Calculated properties

PET-OMat-S (machine-learned potential) gives MoRu (space group P6̄m2, hexagonal) a formation energy from the elements of 0.1 eV/atom. r2SCAN meta-GGA predicts that MgZnSSe (space group P3m1, trigonal) has a direction-averaged hole mass mh (harmonic mean) of 0.455 m_e. HSE06@PBE predicts that rock-salt CsCl (space group Fm-3m) has a calculated direct gap Eg,dir of 6.204 eV. In the lab, CsCl (Pm-3m) shows a band gap of 8.3 eV. GGA-PBEsol predicts that TaSi2 (space group P6/mmm) has a formation energy from the elements of -0.1 eV/atom. In the lab, TaSi2 (C40, P6222) shows a formation enthalpy of -28 kcal/mol. GGA-PBEsol gives La₂OSe₂ (space group P2₁/c, monoclinic) (-1.6% biaxial strain in the (001) plane) a first-shell La bond distance (max.) of 2.434 Å and a strain perpendicular to the (001) plane of 1.388 %. GGA-PBEsol gives a sheet of VSnSe4 (+1% uniaxial strain in its plane, at right angles to a shortest lattice vector) a density of states N(E) averaged over approximately EF ± 0.2 eV of 0.452 states/eV per atom, a strain-induced change in total energy of 0.724 meV atom⁻¹ and a uniaxial stress (tension positive) of 0.624 N/m. PET-OMat-S (machine-learned potential) predicts that Hg₂ZnTe₃ (space group C2, monoclinic) has a minimum optical phonon frequency ω_min at the Γ point (imaginary modes negative) of 23.64 cm^-1. PBE+U predicts that CuCrV₂O₈ (space group C2/m, monoclinic) has a lattice parameter along the a axis of 9.928 Å, a lattice constant b of 9.067 Å, a length of lattice vector c of 6.910 Å and a conventional unit cell angle β of 107.1 degrees. GGA-PBE predicts that Hf₅TaN₆ (space group Amm2, orthorhombic) (+1.6% biaxial strain in the (001) plane, other dimensions held) has a density of states N(E) averaged over approximately EF ± 0.4 eV of 0.300 states/eV per atom and a mean in-plane stress σ∥ (positive = tensile) of 9.986 GPa. GGA-PBEsol gives Sr₂TiSnO₆ (space group Fm3̄m, cubic) (-1% biaxial strain in the (001) plane) a mass per unit volume of 5.857 g/cm³, a mean NN distance of 2.112 Å, a minimum first-shell coordination distance d_min of Sn of 2.014 Å, a first-shell Sn bond distance (max.) of 2.044 Å and a strain perpendicular to the (001) plane of 0.619 %. GW (G0W0@PBE) predicts that rock-salt MgO (at 4.5 GPa) has a calculated direct gap Eg,dir of 7.654 eV. Experiment gives MgO (rock-salt, Fm-3m) at ambient pressure a band gap of 7.8 eV (approximate). MACE-MPA-0 (machine-learned potential) predicts that NbSi₄C₅ (space group P3m1, trigonal) has a C44 of 80.72 GPa. GGA-PBEsol gives ScInSn (space group F4̄3m, cubic) a volume per atom of 26 Å³ per atom. DFT-LDA predicts that LiLa₄CuO₈ (space group Cmmm, orthorhombic) (+1.6% uniaxial strain along [100]) has a first-shell Cu bond distance (max.) of 1.799 Å and a mean transverse normal strain of -0.456 %. GGA-PBE gives KLaTi₂O₆ (space group P4/mmm, tetragonal) a volume per atom of 12 Å³ per atom. PET-MAD-S 1.6 (machine-learned potential) predicts that Na5LiF6 (space group C2/m) has a formation energy from the elements of -3.0 eV/atom. EAM (force field) predicts that hcp Ru (space group P63/mmc) (-0.5% biaxial strain in the (0001) plane) has a minimum optical phonon frequency ω_min at the Γ point (imaginary modes negative) of 154.2 cm^-1. Tersoff (force field) predicts that GeSi2 (space group P-3m1) (-3.6% biaxial strain in the (0001) plane) has a strain-induced change in total energy of 36.27 meV atom⁻¹ and a mean in-plane stress σ∥ (positive = tensile) of -8.030 GPa. GGA-PBE gives half-Heusler MgAuSn (space group F-43m) (at 3 GPa) a lattice parameter along the a axis of 6.425 Å, a mass per unit volume of 8.516 g/cm³, a mean NN distance of 2.782 Å, a minimum first-shell coordination distance d_min of Au of 2.782 Å, a first-shell Au bond distance (max.) of 2.782 Å and a volumetric change of -3.891 %. As measured, MgAuSn (F-43m) at ambient pressure has a = 6.41 Å (diffraction). GGA-PBE predicts that LaYAl2O6 (space group R32) (-1% uniaxial strain along [0001]) has a volume per atom of 11 Å³ per atom. LAK gives Bh CoPt (space group P-6m2) (at 4 GPa) a net magnetization of 1.2 μB per atom. When CoPt (tetragonal, P4/mmm) at ambient pressure is measured, the saturation moment per atom is 1.18 μB. PBE+U gives Ag₂MnFeO₃ (space group P2₁2₁2₁, orthorhombic) a maximum local spin moment of 4.550 μB. GGA-PBE gives ZrMo₂O₈ (space group C2/c, monoclinic) (+3% biaxial strain in the (010) plane) a mean in-plane stress σ∥ (positive = tensile) of 4.911 GPa. rev-vdW-DF2 predicts that VHfTaC3 (space group P-3m1) (+1.6% uniaxial strain along [0001]) has a calculated bandgap energy of 0.0 eV. PET-OMat-S (machine-learned potential) gives In6AlAs5Sb2 (space group Cm) a Debye temperature from elastic constants of 229.6 K. PBE+SOC gives HgBiO2 (space group P63/mmc) a density of states N(E) averaged over approximately EF ± 0.2 eV of 0.565 states/eV per atom. CHGNet 0.3.0+D3(BJ) (machine-learned potential) predicts that cubic perovskite CsCdF₃ (+1.2% uniaxial strain along [001]) has a volume per atom of 19 Å³ per atom. vdW-DF-C09 predicts that Lu₂InGaO₆ (space group P3̄m1, trigonal) (on the lattice of Sc2InGaO6) has a direction-averaged hole mass mh (harmonic mean) of 0.642 m_e. GGA-PBEsol gives Co3Fe (space group C2/m) (+2.4% biaxial strain in the (001) plane) a first-shell Co bond distance (max.) of 2.546 Å and a strain perpendicular to the (001) plane of -2.631 %. GGA-PBE gives WVC₂ (space group Pmm2, orthorhombic) (-2.25% biaxial strain in the (100) plane) a first-shell W bond distance (max.) of 2.166 Å and a strain perpendicular to the (100) plane of 0.943 %. GGA-PBE predicts that Os₃NiSb₃As₅ (space group Pm, monoclinic) has a lattice parameter along the a axis of 5.620 Å, a lattice constant b of 3.171 Å, a length of lattice vector c of 12.81 Å, a mass per unit volume of 9.959 g/cm³, a mean NN distance of 2.514 Å and a conventional unit cell angle β of 90.77 degrees. HSE06 hybrid DFT gives Cs₂HgSe (space group Fm3̄m, cubic) (on the lattice of Cs2HgTe) a calculated bandgap energy of 2.2 eV.